First-principles data

| compound | symmetry | case | functional | remark | result | lab value |
|---|---|---|---|---|---|---|
| Au | - | (111) facet, 16.5 Å thick film | PBEsol+D3 | - | mean density of states in a window of roughly ±0.2 eV centred on E_F 0.256 states/eV per atom | - |
| rhombohedral VCl3 | R-3 | ultrathin sheet, thickness 1 layer | PBE+D3(BJ) | - | mean density of states in a window of roughly ±0.2 eV centred on E_F 0.975 states/eV per atom; spin polarisation of the electronic states near the Fermi level 100 %; maximum site-projected spin moment 1.791 μB | - |
| beta-AlH3 | - | - | PBE | - | lattice parameter a 9.065 angstrom; density 1.070 g/cm^3; avg. NN distance r_NN 1.723 angstrom; mean separation ⟨d⟩ between aluminum and its 6 closest neighbors 1.723 angstrom | a = 9.004 Å (powder neutron and synchrotron X-ray diffraction); AlH3 (R-3c): density = 1.48 g/cm³ |
| alpha-cristobalite GeO2 | P4_12_12 | N_O, site fraction 1/16 | RPBE | - | theoretical maximum gap around the Fermi energy 1.844 eV; theoretical energy gap between occupied and unoccupied states 1.313 eV | undoped GeO2 (rutile, P42/mnm): band gap = 4.68 eV (10 K, optical absorption) |
| ZrSi2-type HfGe2 | - | V_Hf^{0}, 30 atoms per supercell | PBEsol | - | avg. 1NN radial relaxation around the defect (+ outward, − inward) -0.106 angstrom; maximum host-atom displacement 0.198 angstrom | - |
| tetragonal Cu2GaBS4 | I-4 | (100) facet, 5.1 Å thick film | PBEsol | - | surface energy per unit area 0.9 J/m2 | - |
| 1T-PtSSe | - | - | PBE+D3(BJ) | - | heat of formation -0.4 eV per atom | - |
| tetragonal GeSi2 | I-4m2 | - | GFN1-xTB (tight binding) | - | cell volume per atom 23 Å³ per atom | - |
| monoclinic ordered InSe0.75S0.25 | Cm | ultrathin sheet, thickness 1 layer | HSE06@PBE | - | theoretical minimum direct energy gap 2.455 eV | - |
| rhombohedral YAlO3 | R-3c | (11-20) facet, 10.6 Å thick film | RPBE | doubtful: it includes the strain energy of another functional's geometry | surface energy per unit area 1.2 J/m2 | - |
| rhombohedral Sb | - | (0001) facet, 3.7 Å thick film | PBEsol | - | valence band maximum below the vacuum level 5.1 eV | - |
| trigonal ordered HfSe1.5Te0.5 | P3m1 | - | vdW-DF2 | - | mean density of states in a window of roughly ±0.4 eV centred on E_F 0.160 states/eV per atom | - |